Calculated properties

When InAl4N5 (No. 44) is calculated with BLYP+D3 (remark: doubtful: it includes the strain energy of another functional's geometry), the ΔEf is -1.51 eV atom⁻¹. We ran PET-OMat-S (machine-learned potential) on AlAs (No. 136) (-3.6% strain along the [110] axis, no transverse cell relaxation) and found that its E(ε) − E(0) is 9.458 meV/atom and its uniaxial normal stress (compression negative) is -3.365 GPa. We ran PBEsol on KLu2NbO6 (No. 12) and found that its mean atomic volume is 13.2 A^3/atom. We ran WC on CsK3H4 (No. 139) (3 GPa) and found that its theoretical smallest direct gap is 2.166 eV. When Ba2AuCu (No. 160) is calculated with r2SCAN, the ΔEf is -0.40 eV atom⁻¹. We ran MACE-MPA-0 (machine-learned potential) on YCuGe (P63mc) and found that its lowest optical phonon frequency at Γ (imaginary shown as negative) is 63.24 1/cm. We ran PBEsol on Ga5P3Sb2 (R3m) (+1.6% uniaxial strain along [11-20]) (remark: without LO-TO splitting) and found that its highest optical phonon frequency at Γ is 353 1/cm. We ran PBE0 on Sr2SiGeO6 (No. 4) (using the Ba2SiGeO6 cell parameters) and found that its theoretical bandgap is 6.10 eV. When ZrAgAl2 (No. 123) is calculated with r2SCAN, the theoretical bandgap is 0.00 eV. When PdAl2 (No. 225) is calculated with PET-OMAD-S (machine-learned potential) (remark: without LO-TO splitting), the highest optical phonon frequency at Γ is 278 1/cm. When rhombohedral BaBiO3 (No. 148) (+1.6% strain along the [0001] axis, no transverse cell relaxation) is calculated with rMS-RPBEl, the D(E) averaged from about 0.2 eV below to about 0.2 eV above EF is 0.089 states/eV per atom, the E(ε) − E(0) is 1.724 meV/atom and the uniaxial normal stress (compression negative) is 2.365 GPa. When Ti4WCo3 (No. 123) is calculated with EAM (force field), the elastic constant C44 is 91.72 GPa, the Poisson's ratio νH in the Hill approximation is 0.346, the aggregate compressional wave velocity VP is 5.270 km/s, the aggregate shear-wave velocity VS is 2.557 km/s and the Debye characteristic temperature from elastic data is 347.4 K. When MgHfPtZn (No. 216) ((001)-plane biaxial strain: -1.5%) is calculated with HSE06, the theoretical bandgap is 0.00 eV. We ran CAM-B3LYP on RbSrH2F (No. 123) (using the RbCaH2F cell parameters) and found that its theoretical bandgap is 6.57 eV. We ran vdW-DF2 on NaSrZnBi (No. 216) and found that its lowest optical phonon frequency at Γ (imaginary shown as negative) is 64.85 1/cm. We ran HSE06 on La2PdCuGe2 (No. 187) and found that its ΔEf is -0.92 eV atom⁻¹. When La2Pb2S3OCl2 (Pm) is calculated with LDA (remark: doubtful: it includes the strain energy of another functional's geometry), the E_mix (ref. LaPbO2Cl and LaPbS2Cl, both P21/m) is 23.12 meV/atom. We ran PBEsol on SrCu2SiS4 (No. 121) ((001)-plane biaxial strain: +3.6%) and found that its E(ε) − E(0) is 12.88 meV/atom and its avg. in-plane stress (+ = tension) is 3.204 GPa. We ran r2SCAN+rVV10 on Hf3PtS3Se5 (No. 156) ((0001)-plane biaxial strain: -2%) and found that its mean atomic volume is 22.6 A^3/atom. When B4P3Sb (No. 38) (+1.5% [001] uniaxial strain) is calculated with PBEsol, the theoretical smallest direct gap is 0.551 eV. When Au9InSb2 (No. 164) is calculated with WC (remark: doubtful), the D(E) averaged from about 0.4 eV below to about 0.4 eV above EF is 0.313 states/eV per atom. When ScInAlGaN4 (No. 8) is calculated with optB88-vdW (remark: doubtful: it includes the strain energy of another functional's geometry), the E_mix (ref. ScInAl2N4 and ScInGa2N4, both Cm) is 1.308 meV/atom. Experiment gives ZnTe (F-43m) a volume of 28.08 Å³/atom (diffraction). We ran LDA+U+SOC on ZnTe (No. 136) and found that its mean atomic volume is 28.6 A^3/atom. We ran PBEsol on AlAsS3Se (No. 1) and found that its K0 is 20 GPa. In the lab, unstrained MgSiAs2 (I-42d) shows a = 5.908, c = 10.6 Å. We ran r2SCAN on chalcopyrite MgSiAs2 ((100)-plane biaxial strain: +1.6%) and found that its c-axis length is 10.87 Å, its mass density is 3.534 g/cc, its average nearest-neighbor distance ⟨dNN⟩ is 2.434 Å, its min. As–1NN distance is 2.368 Å, its maximum distance from As to its first-shell neighbors is 2.630 Å and its ε⊥ (normal to the (100) plane) is -1.526 %. We ran HSE06 on Cs3RbNi2O4 (Amm2) and found that its mass density is 4.239 g/cc, its average nearest-neighbor distance ⟨dNN⟩ is 2.212 Å, its lattice parameter a is 6.207 Å, its cell length b is 6.216 Å, its c-axis length is 13.51 Å and its avg. distance from Cs to its 5 NNs is 3.107 Å. As measured, TaS2 (Fmm2) has a volume of 35.06 Å³/atom (diffraction). We ran HSE06+D3(BJ) on 4Hb-TaS2 (P63/mmc) and found that its mean atomic volume is 17.8 A^3/atom. We ran N12 on Ba4SeTe3 (No. 65) (+1.6% equibiaxial strain in (001), other strain components zero) and found that its theoretical bandgap is 1.67 eV. We ran vdW-DF-cx on NbAu4 (No. 87) (-0.8% [001] uniaxial strain) and found that its D(E) averaged from about 0.2 eV below to about 0.2 eV above EF is 0.985 states/eV per atom, its E(ε) − E(0) is 0.521 meV/atom and its uniaxial normal stress (compression negative) is -0.522 GPa. We ran HSE06 on YCoAl2 (Cmcm) and found that its mean atomic volume is 17.5 A^3/atom. When double perovskite MgLa2GeO6 is calculated with PBEsol, the ΔEf is -2.98 eV atom⁻¹. When VAlB (No. 63) is calculated with PBEsol, the D(E) averaged from about 0.2 eV below to about 0.2 eV above EF is 0.619 states/eV per atom, the polarization-averaged intraband plasma energy is 3.930 eV and the directionally averaged resistivity–mean free path product is 12.34 10⁻¹⁶ Ω m².